{"compound": "LiNiPO4", "space_group": "Pnma", "observed": "a = 10.02 Å (olivine, orthorhombic Pnma, Pnma setting, on the paper's own axes)", "method": "revPBE", "unit-cell edge length a [Å]": 10.220, "b lattice parameter [Å]": 5.997, "c [Å]": 4.769}
{"compound": "ceria (CeO2)", "space_group": "Fm-3m", "observed": "a = 5.412 Å (Guinier X-ray powder diffraction)", "method": "r²SCAN", "unit-cell edge length a [Å]": 5.438}
{"compound": "Pb4FeSb6S14", "space_group": "P21/c", "method": "PBE", "unit-cell edge length a [Å]": 4.060, "b lattice parameter [Å]": 19.496, "c [Å]": 15.989, "interaxial angle β [deg]": 93.13}
{"compound": "orthorhombic Er1 Si1", "space_group": "Cmcm, #63", "observed": "a = 4.195, b = 10.353, c = 3.779 Å (diffraction, on the paper's own axes)", "method": "rVV10", "unit-cell edge length a [Å]": 4.248, "b lattice parameter [Å]": 10.465, "c [Å]": 3.814}
{"compound": "cubic BaZrO3", "observed": "a = 4.19 Å", "method": "PBE", "unit-cell edge length a [Å]": 4.227}
{"compound": "tetragonal B4 Y1", "space_group": "P4/mbm, #127", "observed": "a = 7.111 Å (UB4 type, single crystal, 298 K)", "method": "r2SCAN+D4", "unit-cell edge length a [Å]": 7.083, "c [Å]": 4.004}
{"compound": "chalcopyrite CuGaS2", "observed": "a = 5.36 Å (298 K)", "method": "r²SCAN", "unit-cell edge length a [Å]": 5.319, "c [Å]": 10.513}
{"compound": "cubic Ce1 In3", "space_group": "Pm-3m, #221", "observed": "a = 4.688 Å (powder, 293 K, measured on cooling, X-ray diffraction)", "method": "vdW-DF3-opt2", "unit-cell edge length a [Å]": 4.668}
{"compound": "Nd10OSe14", "space_group": "I41/acd", "observed": "a = 15.598, c = 20.629 Å (293 K, diffraction)", "method": "revTPSS", "unit-cell edge length a [Å]": 15.656, "c [Å]": 20.642}
{"compound": "orthorhombic OsB2", "space_group": "Pmmn", "observed": "a = 4.685, b = 2.873, c = 4.077 Å (orthorhombic, powder XRD, on the paper's own axes)", "method": "MS2", "unit-cell edge length a [Å]": 2.850, "b lattice parameter [Å]": 4.649, "c [Å]": 4.080}
{"compound": "cubic Laves phase TmPt2", "observed": "a = 7.556 Å (diffraction)", "method": "PBE", "unit-cell edge length a [Å]": 7.645}
{"compound": "K4Ge(P2S6)2", "space_group": "C2/c", "method": "BLYP", "remark": "it relaxed far from the starting structure", "unit-cell edge length a [Å]": 14.077, "b lattice parameter [Å]": 8.472, "c [Å]": 24.983, "interaxial angle β [deg]": 104.33}
{"compound": "α-Mg3Bi2", "space_group": "P-3m1", "observed": "a = 4.675, c = 7.416 Å (α (low-temperature), La2O3 type)", "method": "r2SCAN+rVV10", "unit-cell edge length a [Å]": 4.647, "c [Å]": 7.373}
{"compound": "Ti5Ge3", "space_group": "P63/mcm", "observed": "a = 7.552, c = 5.234 Å (Mn5Si3 type (D8_8), X-ray diffraction)", "method": "r2SCAN0", "unit-cell edge length a [Å]": 7.498, "c [Å]": 5.187}
{"compound": "orthorhombic Cs1 Te3 Tm1 Zn1", "space_group": "Cmcm, #63", "observed": "a = 4.347, b = 16.712, c = 11.516 Å (153 K, diffraction, on the paper's own axes)", "method": "BLYP", "unit-cell edge length a [Å]": 4.529, "b lattice parameter [Å]": 17.807, "c [Å]": 11.960}
{"compound": "orthorhombic B15 Na1", "space_group": "Imma, #74", "observed": "a = 5.847, b = 10.298, c = 8.415 Å (diffraction, on the paper's own axes)", "method": "rev-vdW-DF2", "unit-cell edge length a [Å]": 5.832, "b lattice parameter [Å]": 10.271, "c [Å]": 8.422}